Al2 Bi1 O6 Y1 [I-42m], at 4 GPa / PET-OMat-S (machine-learned potential) / mean atomic volume: 10 A^3/atom
Ba2 O6 Pb1 Ti1 [P4/mmm] / PBEsol / mean atomic volume: 14 A^3/atom
Ba2SrTi3O9 [Cmmm], at 16 GPa / rigid-ion Morse (force field) / mean atomic volume: 12 A^3/atom
ordered Ge2.5Si0.5N4 [Pm], +1% isotropic strain within the (100) plane / PBEsol / mean atomic volume: 12 A^3/atom
C1 Ge15 [Amm2] / SevenNet-0 (machine-learned potential) / mean atomic volume: 22 A^3/atom
O6 Pb2 Ti1 Zr1 [I4mm], -1% isotropic strain within the (001) plane / PET-OMAD-S (machine-learned potential) / mean atomic volume: 13 A^3/atom
MgCd2S3 [Pmn21] / PET-OMAD-S (machine-learned potential) / mean atomic volume: 24 A^3/atom
Cd1 O4 Sn1 Zn2 [Imm2] / MACE-MPA-0 (machine-learned potential) / mean atomic volume: 17 A^3/atom
ordered InP0.5As0.5 [Cm], under uniaxial strain of -2% in the [100] direction / LDA / mean atomic volume: 26 A^3/atom
Cr [Im-3m] / optB88-vdW (remark: doubtful) / mean atomic volume: 11 A^3/atom [experiment: volume 11.99 Å³/atom (diffraction)]
Cr4GaAlC2 [P-6m2], -1% biaxial strain in the (0001) plane / PBE / mean atomic volume: 11 A^3/atom
simple cubic Sn / r2SCAN / mean atomic volume: 29 A^3/atom [experiment: Sn (I41/amd): volume 27.05 Å³/atom (diffraction)]
Ag1 Au1 In1 [F-43m] / PBEsol / mean atomic volume: 22 A^3/atom
ε-In2S3 / PET-MAD-S 1.6 (machine-learned potential) / mean atomic volume: 22 A^3/atom [experiment: volume 21.83 Å³/atom (diffraction)]
TaNbS5 [Amm2] / PET-OMat-S (machine-learned potential) / mean atomic volume: 25 A^3/atom
ordered Hg0.25Zn0.75S [P3m1], -0.75% isotropic strain within the (0001) plane / Stillinger-Weber (force field) / mean atomic volume: 21 A^3/atom